Measurements on HgIn2Te4 (I-42m) find a band gap of 0.9 eV (defect stannite, single crystal, 300 K, direct, E perpendicular to c, electroreflectance). Within G₀W₀@r²SCAN, defect stannite HgIn2Te4 (r2SCAN+rVV10 optimized structure) is found to have a computed energy band gap of 1.38 eV.

As measured, Sr2RuO4 (I4/mmm) has a shear modulus of 66.79 GPa (single crystal, 295 K), a C11 of 232 GPa (single crystal, 300 K, resonant ultrasound spectroscopy), a C12 of 106 GPa (single crystal, 300 K, resonant ultrasound spectroscopy) and a C13 of 85 GPa (tetragonal layered perovskite, single crystal, 4 K, resonant ultrasound spectroscopy). Within vdW-DF2, layered perovskite distrontium ruthenate is found to have a G_iso of 62.4 GPa, an isotropic modulus of elasticity E of 160 GPa, a Poisson's ratio of a randomly oriented polycrystal of 0.281, a c11 of 221 GPa, a c12 of 82.3 GPa and a c13 of 70.3 GPa.

Ti2Ag [I4/mmm] was studied in B3LYP, where its atomic volume equals 17.6 Å^3/atom.

europium(III) tungstate (Eu2W3O12) [C2/c] was studied in PBE0, where its high-frequency dielectric constant ε_∞ equals 3.69.

As measured, Na2Te (Fm-3m) has a volume of 32.60 Å³/atom (diffraction). sodium telluride (Na2Te) [Fm-3m] was studied in RPBE, where its atomic volume equals 34.5 Å^3/atom.

anatase (titanium dioxide) was studied in revPBE+D3 (remark: the highest of several in any direction), where its ν_LO(Γ) equals 843 cm-1.

In experiments on Tc (P63/mmc), the Debye temperature is 411 K (A3). Within HSE06+D3, hexagonal close-packed technetium is found to have a Debye temperature θ_D of 485 K.

When CaMoO4 (I41/a) is measured, the C33 is 128.2 GPa (tetragonal, single crystal, 298 K), the C44 is 36.9 GPa (single crystal, 293 K) and the C66 is 45.58 GPa (tetragonal, single crystal, 298 K). scheelite-type CaMoO4 [I41/a] was studied in vdW-DF2, where its c33 equals 117 GPa, its c44 equals 33.9 GPa and its c66 equals 41.5 GPa.

Experimentally, GaN (P63mc) has a static permittivity of 9 (wurtzite). wurtzite GaN [P63mc] was studied in DFT (LDA), where its ε_s equals 10.0.

Measurements on CsSCN (Pnma) find a = 7.978, b = 6.332, c = 8.332 Å (diffraction, on the paper's own axes). Within r²SCAN+rVV10, cesium thiocyanate (CsSCN) [Pnma] is found to have a lattice constant a of 7.885 Å, a unit-cell edge length b of 6.186 Å and a lattice constant c of 8.346 Å.

Measurements on Ti (P63/mmc) find a C33 of 181 GPa (hcp), a C44 of 47 GPa (hexagonal, single crystal, 298 K) and a C66 of 35.2 GPa (hexagonal, single crystal, 298 K). α-titanium was studied in DFT (LDA), where its c33 equals 205 GPa, its c44 equals 36.6 GPa and its c66 equals 47.3 GPa.

NiAs-type nickel(II) sulfide was studied in optB88-vdW, where its net magnetic moment μ equals 0.00 μB per atom.

Within revTPSS, Bi2O2Se [I4/mmm] is found to have a computed minimum direct energy gap of 1.45 eV.

In experiments on MgSiO3 (R-3), the formation enthalpy is -1486.6 kJ/mol (ilmenite, 298.15 K). akimotoite (MgSiO3) [R-3] was studied in revPBE+D3, where its ΔE_f equals -2.75 eV per atom.

Measurements on LuMnO3 (P63cm) find a volume of 12.04 Å³/atom (diffraction). hexagonal lutetium manganite [P63cm] was studied in BLYP, where its atomic volume equals 12.5 Å^3/atom.

stannite-type copper cadmium tin selenide was studied in PBE+D3, where its ΔE_f equals -0.30 eV per atom.

Within DFT-r2SCAN, barium titanium germanate (Ba2TiGe2O8) [Cmm2] is found to have an ε_s of 21.2.

Experimentally, Pd2Si (P-62m) has a = 6.493 Å (Fe2P type). Within vdW-DF-cx, palladium silicide (Pd2Si) [P-62m] is found to have a lattice constant a of 6.476 Å and a lattice constant c of 3.471 Å.

In the lab, CrN (Fm-3m) shows a formation enthalpy of -28.26 kcal/mol (298 K). rock-salt chromium nitride [Fm-3m] was studied in SCAN, where its ΔE_f equals -0.93 eV per atom.

lanthanum copper oxytelluride (LaCuOTe) [P4/nmm] was studied in PBE+D3, where its atomic volume equals 19.8 Å^3/atom.

Experimentally, Ge3N4 (P63/m) has a = 8.038, c = 3.074 Å (powder). Within LAK, beta-Ge3N4 [P63/m] is found to have a lattice constant a of 8.119 Å and a lattice constant c of 3.115 Å.

Experimentally, Mn3O4 (I41/amd) has an ordered moment of 4.65 μB (for Mn, the largest, on the Mn²⁺ site, at 4.2 K, by neutron diffraction). Within optB88-vdW, Mn3O4 [I41/amd] is found to have a Mn spin magnetic moment m_s of 3.72 μ_B.

Within DFT-r2SCAN, potassium tungstate (K2WO4) [C2/m] is found to have a cohesive energy (E_c) of 5.38 eV per atom.

When EuCd2P2 (P-3m1) is measured, the saturation moment per atom is 1.38 μB (trigonal CaAl2Si2-type, 1.8 K, magnetometry). EuCd2P2 [P-3m1] was studied in B3LYP, where its net magnetic moment μ equals 1.40 μB per atom.

Measurements on K2CrO4 (Pnma) find a = 7.663, b = 5.922, c = 10.388 Å (diffraction, on the paper's own axes). Within DFT-r2SCAN, tarapacaite (potassium chromate) is found to have a lattice constant a of 7.628 Å, a unit-cell edge length b of 5.853 Å and a lattice constant c of 10.342 Å.

Within HSEsol, Rb2Zn3(SeO3)4 [P21/c] is found to have a ΔE_f of -1.30 eV per atom.

Within DFT-PBE, Na7Co2O6 [C2/c] is found to have a Co spin magnetic moment m_s of 2.36 μ_B and an O spin magnetic moment m_s of 0.26 μ_B.

Experiment gives TiCoSb (F-43m) a Young's modulus of 196 GPa (half-Heusler, polycrystal, PEM). Within r²SCAN+rVV10, half-Heusler titanium cobalt antimonide is found to have a G_iso of 86.8 GPa, an isotropic modulus of elasticity E of 220 GPa, a Poisson's ratio of a randomly oriented polycrystal of 0.269, a c11 of 297 GPa, a c12 of 89.5 GPa and a c13 of 89.5 GPa.

In experiments on TlCl (Pm-3m), the formation enthalpy is -204.1 kJ/mol (298 K). CsCl-type thallium chloride was studied in DFT-r2SCAN, where its ΔE_f equals -1.18 eV per atom.

As measured, CeRu4P12 (Im-3) has a band gap of 0.08 eV (filled skutterudite, NMR). Within B3LYP, CeRu4P12 [Im-3] is found to have a computed energy band gap of 0.53 eV.

In experiments on RbTiO(PO4) (Pna21), the volume is 14.00 Å³/atom (diffraction). Within HSEsol, RbTiO(PO4) [Pna21] is found to have an atomic volume of 13.6 Å^3/atom.

In experiments on FeSe2 (Pnnm), a = 4.788, b = 5.778, c = 3.582 Å (198 K, diffraction, on the paper's own axes). marcasite-type iron diselenide [Pnnm] was studied in r²SCAN+rVV10, where its lattice constant a equals 4.765 Å, its unit-cell edge length b equals 5.739 Å and its lattice constant c equals 3.569 Å.